## Heusler VNi2Sn [Fm-3m]
HSE results
calculated band gap: 0.00 eV

## monoclinic Ag₂Al₂S₃O [#7]
DD-RSH-CAM results
calculated band gap: 3.38 eV

## cubic intermetallic ScZrW₄ [#216]
mBEEF results
calculated band gap: 0.00 eV

## monoclinic Zr₄Se₃S₅ [#8]
HSE06+D3(BJ) results
calculated band gap: 0.93 eV

## trigonal ZrTi₂Te₆ (zirconium titanium telluride) [#162]
HSE06+D3(BJ) results
calculated band gap: 0.00 eV

## cubic intermetallic PtAg₃ [#221], +2% strain applied along the [001] axis
HISS results
calculated band gap: 0.00 eV

## Mg2Cd3Te5 [R3m], -1% biaxial strain in the (10-10) plane
HSE results
calculated band gap: 1.98 eV
experiment: Cd0.6Mg0.4Te (alloy, F-43m): band gap = 2.35 eV (film, 5 K)

## cubic BeCd₃S₄ (beryllium cadmium sulfide) [#215], ε_biax = +1% in the (001) plane, all other strains zero
TASK results
calculated band gap: 3.11 eV

## rhombohedral Ca₂Rh₃As (calcium rhodium arsenide) [#166], -1% biaxial strain parallel to (0001)
HSE results
calculated band gap: 0.00 eV

## Ga2AlP2As [Cm]
vdW-DF3-opt1 results
calculated band gap: 1.23 eV

## monoclinic intermetallic Fe₂Al₃Ga [#5], +1% biaxial strain parallel to (001)
GGA-PBEsol results
calculated band gap: 0.20 eV

## orthorhombic MgCdSSe [#25]
GLLB-SC results
calculated band gap: 3.16 eV

## cubic CdO₂ [#205], -3.6% biaxial strain parallel to (110)
DFT-LDA results
calculated band gap: 1.26 eV

## monoclinic Cu₂HgGeTe₂SSe [#8]
HSE results
remark: doubtful
calculated band gap: 0.39 eV

## monoclinic InAlBP₃ [#8], +2.4% strain applied along the [010] axis
DD-PBE0 results
calculated band gap: 1.05 eV

## CaTi2Pt2 [I4/mmm], on the lattice of CaZr2Pt2
r²SCAN+SOC results
calculated band gap: 0.00 eV